Computed values

compound; space group; system; theory; remark; result; experiment
ordered Zr0.5Ti0.5Si (010); #31; 6.8 Å thick film; DFT (r2SCAN); -; electronic DOS in a window of about ±0.2 eV centered on the Fermi energy 0.465 states/eV per atom; -
AlAs2In2N; #44; neutral vacancy on the N sublattice, 30-atom supercell, referenced to the pure elements; DFT-PBEsol; -; E_form 0.40 eV; -
vanadium dioxide(R); -; neutral vacancy on the vanadium sublattice, 24-atom supercell, V-rich conditions; DFT-PBEsol; -; E_form 4.82 eV; -
ordered BaTe0.25Se0.75; #221; -; DFT-PBEsol; -; "longitudinal acoustic velocity (polycrystalline average) 3.601 km/s; polycrystalline transverse sound velocity 2.054 km/s; elastic Debye temperature θD 203.6 K"; -
ordered NiCl1.5Br0.5; #12; sheet, 2-layer-thick film; DFT-PBE; -; conduction band minimum below the vacuum level 5.38 eV; -
Cu5Mn (001); #10; 19.0 Å thick film; DFT-PBEsol; -; "electronic DOS in a window of about ±0.2 eV centered on the Fermi energy 0.441 states/eV per atom; spin polarization P close to the Fermi level -31.18 %; highest spin magnetic moment among all atomic sites 3.567 μ_B"; -
bcc potassium; -; -; PET-MAD-S 1.6 (machine-learned potential); -; cell volume per atom 75.4 Å^3/atom; volume 75.62 Å³/atom (diffraction)
Co2Cu2Al; Imm2; (110) surface, 8.3 Å film; rVV10; doubtful: it includes the strain energy of another functional's geometry; surface energy per unit area 1.63 J m-2; -
face-centered cubic palladium; -; -; revPBE; -; "electronic DOS in a window of about ±0.2 eV centered on the Fermi energy 2.131 states/eV per atom; average vF 2.865 10⁵ m/s"; -
silicon-I (001); -; d_slab = 5.4 Å, hydrogen termination; hybrid DFT (HSE06); -; calculated min. direct gap 2.781 eV; bulk Si (Fd-3m): smallest direct gap 3.45 eV (low temperature)
AgCsF6GaK; #216; Rb replacing Cs, 1/4 substitution; PBE+D3(BJ); doubtful: it includes the strain energy of another functional's geometry; substitutional energy 0.08 eV; -
In3Al3As2PBi3; Cm; -; DFT-PBE; -; bulk modulus B 44 GPa; -
In3PSb2; P3m1; Hg substituting for In (next to 4 Sb), 1 in 12; DFT (r2SCAN); -; "lattice parameter a 4.453 angstrom; lattice constant c 11.10 angstrom; mean distance between the dopant and its 4 nearest neighbours 2.765 angstrom; volume change per atom -0.606 %"; -
C3N3Nb2Ti4; #6; -; LAK; -; formation enthalpy -1.16 eV atom⁻¹; -
Ga2NP (100); #31; 5.2 Å thick film; DFT-PBE; doubtful: it includes the strain energy of another functional's geometry; surface energy per unit area 0.70 J m-2; -
NiO; Fm-3m; (001) surface, 8.4 Å film; vdW-DF-cx; not the ground state; magnetic moment per atom 0.80 Bohr magnetons per atom; -
IrO8Pt2Rh; #71; -; DFT-PBE; -; calculated E_gap 0.00 eV; -
Al4Cu3 (100); #12; 4.4 Å thick film; DFT-PBE; -; "average nearest-neighbour interatomic distance 2.584 angstrom; extent of the slab's atomic coordinates along the surface normal 3.503 angstrom; shortest nearest-neighbor distance 2.572 angstrom"; -
ordered Ga0.25Al0.75N; #111; neutral Ga-on-Al antisite defect (site 1 of 2), (001) biaxial strain ε = -3%, 32-atom cell, relative to the pure elements; SevenNet-l3i5 (machine-learned potential); -; E_form 1.92 eV; -
ordered Sc0.25Al0.75N (010); #8; 6.5 Å thick film; DFT-PBE; -; conduction band minimum below the vacuum level 2.52 eV; -
C4Ti3W; #166; Hf replacing Ti (site 2 of 2), 1/12 substitution; DFT (LDA); -; electronic DOS in a window of about ±0.4 eV centered on the Fermi energy 0.285 states/eV per atom; -
ordered AlP0.5As0.5 (11-20); #166; 16.4 Å thick film; DFT-PBE; -; "average nearest-neighbour interatomic distance 2.507 angstrom; extent of the slab's atomic coordinates along the surface normal 14.79 angstrom; shortest nearest-neighbor distance 2.428 angstrom"; -
Cd5S3Se2; R3m; (11-20) surface, 4.3 Å film; revPBE+D3; doubtful: it includes the strain energy of another functional's geometry; surface energy per unit area 0.46 J m-2; -
BCV (11-20); #187; 5.5 Å thick film; DFT (LDA); -; "average nearest-neighbour interatomic distance 1.781 angstrom; extent of the slab's atomic coordinates along the surface normal 4.261 angstrom; shortest nearest-neighbor distance 1.537 angstrom"; -